Simulation summary

When Cu4InAu3Sn4 (P4mm) (+1.6% biaxial strain in the (001) plane) is calculated with GGA-PBE, the lattice parameter a is 4.355 Å, the lattice constant c is 12.58 Å, the ρ_calc is 9.983 g/cc, the avg. NN distance r_NN is 2.733 Å, the shortest Au–neighbor distance in the first coordination shell is 2.697 Å and the maximum first-shell bond length around gold is 3.251 Å.
We ran GGA-PBEsol on hawleyite (CdS) (under uniaxial strain of -1% in the [001] direction) (remark: doubtful) and found that its mean clamped-ion dielectric constant is 6.478 and its directionally averaged long-wavelength refractive index is 2.545. In the lab, unstrained CdS (hawleyite, F-43m) shows a refractive index of 2.5 (at 589 nm). In the lab, unstrained CdS (zincblende, F-43m) shows an electronic permittivity of 5.27.
We ran vdW-DF-cx on C2 K2 Pd1 (P-3m1, no. 164) (uniaxial [0001] strain of +2.4%, laterally clamped) and found that its minimum optical phonon frequency ω_min at the Γ point (imaginary modes negative) is 54.04 1/cm.
When Ga1 Li2 Rh1 (F-43m, no. 216) (+1.5% (001) biaxial strain) is calculated with GGA-PBEsol, the ρ_calc is 5.918 g/cc, the avg. NN distance r_NN is 2.572 Å, the shortest Li–neighbor distance in the first coordination shell is 2.572 Å, the maximum first-shell bond length around lithium is 2.572 Å and the ε_zz (z normal to the (001) plane) is -1.783 %.
When LiF (Fm-3m) (+1% biaxial strain in the (001) plane) is calculated with GW (G₀W₀@PBE), the theoretical E_g (direct) is 13.20 eV. In experiments on unstrained LiF (Fm-3m), the optical gap is 12.6 eV (lowest exciton).
When Sr4Sb2O (I4/mmm) (on the lattice of Ca4Sb2O) is calculated with r²SCAN, the theoretical E_g is 1.0 eV.
We ran DFT-LDA on Bi1 O4 Ta1 (Cmmm, no. 65) and found that its theoretical E_g is 1.7 eV. As measured, Bi1 O4 Ta1 (phase not stated) has a band gap of 2.7 eV.
We ran DFT-LDA on an ultrathin sheet of Bi1 I6 Sb1 (ε = +2% along the shortest lattice translation, zero transverse strain) and found that its electron affinity χ is 4.0 eV.
When Mn1 Ni9 Pt2 (Cmmm, no. 65) is calculated with DFT-LDA, the net magnetic moment μ is 0.7 μ_B/atom.
When ordered Ge0.25Si0.75 (R3m, no. 160) (-1% (0001) biaxial strain) is calculated with r²SCAN, the theoretical E_g is 0.7 eV.
We ran GGA-PBE on Cr1 Fe1 O3 (R32, no. 155) and found that its net magnetic moment μ is 0.0 μ_B/atom.
We ran GGA-PBE on As1 In3 Sb2 (I4/mmm, no. 139) (-4.5% (001) biaxial strain) and found that its ε_zz (z normal to the (001) plane) is 5.907 %.
We ran GGA-PBEsol on Al1 Cu1 O2 (Pna21, no. 33) (+1% (010) biaxial strain) and found that its volume per atom is 11 Å^3/atom. As measured, unstrained Al1 Cu1 O2 (R-3m) has a volume of 10.04 Å³/atom (diffraction).
When ordered Mo0.75W0.25S2 (Imm2, no. 44) (uniaxial [100] strain of +1.5%, laterally clamped) is calculated with PBE+D3(BJ) (remark: doubtful), the average electron effective mass is 0.62 m0.
When Ba4 Cl1 F1 P2 (C2/m, no. 12) is calculated with GGA-PBEsol (remark: doubtful), the directional harmonic mean hole mass ⟨1/m_h*⟩⁻¹ is 1.364 m0.
We ran GGA-PBEsol on CuAu-I-type MnPt (remark: doubtful: the run may have ended in a false, metastable or unconverged electronic or spin state) and found that its density of electronic states g(E) within roughly 0.4 eV on either side of the Fermi level is 0.592 states/eV per atom and its largest on-site spin moment is 3.443 μ_B. In experiments on it, the ordered moment is 4.3 μB (for Mn, atomically ordered).
When Ca1 Cs2 O12 V4 (P4/mmm, no. 123) is calculated with PBE0, the theoretical E_g is 4.7 eV.
When Cu1 Mg1 (Pm-3m, no. 221) is calculated with PET-OMat-S (machine-learned potential) (remark: without LO-TO splitting), the highest optical phonon frequency at Γ is 235 1/cm.
We ran r²SCAN on cubic LuH2 and found that its volume per atom is 10 Å^3/atom. In experiments on it, the volume is 10.62 Å³/atom (diffraction).
When Cu1 Sb2 Si1 (P4/mmm, no. 123) is calculated with rSCAN (remark: doubtful), the mean Fermi speed is 10.58 10⁵ m/s.
We ran GGA-PBEsol on an ultrathin sheet of Bi1 Sb1 Te3 and found that its theoretical E_g is 0.7 eV.
We ran PBE+D3(BJ) on SiAsCl (Ima2) (at 0.5 GPa) and found that its maximum first-shell bond length around chlorine is 2.349 Å and its volume strain ε_V is -3.763 %.
When an ultrathin sheet of Ge1 S1 Se1 (under an in-plane biaxial strain of +3%) is calculated with MACE-MPA-0 (machine-learned potential), the minimum optical phonon frequency ω_min at the Γ point (imaginary modes negative) is 118.5 1/cm.
We ran MACE-MPA-0 (machine-learned potential) on Nb1 Ti1 (Cmmm, no. 65) and found that its VRH shear modulus G is 14.93 GPa, its isotropic Young's modulus in the Voigt–Reuss–Hill (VRH) scheme is 42.94 GPa, its energy difference ΔE with respect to the Pmmn phase is -65.95 meV per atom, its Poisson's ratio from the Hill-averaged bulk and shear moduli is 0.438, its aggregate compressional wave velocity V_P is 4.502 km s⁻¹ and its S-wave velocity of the polycrystalline material is 1.499 km s⁻¹. In experiments on Ti0.5Nb0.5 (alloy, Im-3m), the Young's modulus is 85 GPa (polycrystal, annealed 800 °C and water quenched).